Calculated properties

[r²SCAN] La3Nb2N6 (#139): formation energy = -1.57 eV per atom
[r²SCAN] TiWCu (#129): formation energy = -0.12 eV per atom
[r²SCAN] Ti4VSi3 (#140): net magnetic moment = 0.00 μB per atom
[r2SCAN+rVV10] CuHg2InSe4 (#121), (110)-oriented surface: surface energy = 0.43 J/m²
[r²SCAN] AgZn2BO4 (#121): electronic permittivity by r2SCAN = 4.31
[r²SCAN] CuZn2GaTe4 (#121): electronic permittivity by r2SCAN = 9.43
[r²SCAN] Fe3CoGa (#8) (remark: 45% if the elements aren't told apart): share of the equilibrium shape on its main form of face = 16 %
[r2SCAN+rVV10] Ag2ZnGeTeS3 (#8), (31-1)-oriented surface: surface energy = 0.55 J/m²
[r²SCAN] palmierite-type Sr3V2O8: density = 4.48 g/cm³, energy above competing phases = -89 meV/atom, cohesive energy = 5.99 eV/atom
[r2SCAN+rVV10] Sc2Rh6B (#225): density = 9.53 g/cm³, energy above competing phases = -77 meV/atom, cohesive energy = 6.32 eV/atom, states at Fermi level = 0.58 per eV per atom
[RPBE] YMgCo2Ni2 (Imm2), (011) surface (remark: on the second side of (011), next to Co, Ni and Y): barrier to splitting adsorbed N2 in RPBE = 0.85 eV, transition-state energy for splitting N2 in RPBE = 0.014 eV
[r2SCAN+rVV10] SrZr(PO4)2 (P-1): bulk modulus = 75 GPa
[r2SCAN+rVV10] Ca2Au17 (#166): density = 15.56 g/cm³, energy above competing phases = 32 meV/atom, cohesive energy = 3.88 eV/atom, states at Fermi level = 0.23 per eV per atom
[r²SCAN] Ruddlesden–Popper Sr4Ti3O10, lithium interstitial (Li_i): volume that one added Li atom takes up = 8.4 Å³, change of the cell's net moment with one Li atom added = 0.00 μB
[r²SCAN] Ca7MgZn8O16 (Cm), (11-2) surface: surface energy = 1.13 J/m²
[r²SCAN] Ca2AgAl (#63), (100)-oriented surface: adsorption energy of F by r2SCAN = -3.072 eV
[HSE06+D3] Pd3P2S8 (#164): calculated least direct gap = 2.83 eV, calculated band gap with spin-orbit coupling = 2.53 eV, density = 3.74 g/cm³, energy above competing phases = -15 meV/atom [observed: optical gap = 2.0 eV (roughly, at 300 K, from a Tauc plot of transmittance, on an exfoliated single crystal)]
[r²SCAN] Ca16SnGe15N32 (#82), (101)-oriented surface: surface energy = 1.64 J/m²
[r2SCAN0] CaO2 (#15): net magnetic moment = 0.00 μB per atom
[the study of adsorption in HSE06+D4 (starting from r2SCAN's structures)] Ni2SiO4 (Pnma), (100) surface: adsorption energy of CO by HSE06+D4 = -0.16 eV
[r²SCAN] Sr8Cr7WO32 (#1): bulk modulus = 61 GPa
[r²SCAN] Bi3Ge6WO18 (P1): formation energy = -1.61 eV per atom
[r²SCAN] Ir3Zn5 (#65), (221)-oriented surface: work function = 4.89 eV
[r2SCAN+U] Ca8La8Fe8Sn7RuO48 (#1): formation energy = -2.66 eV per atom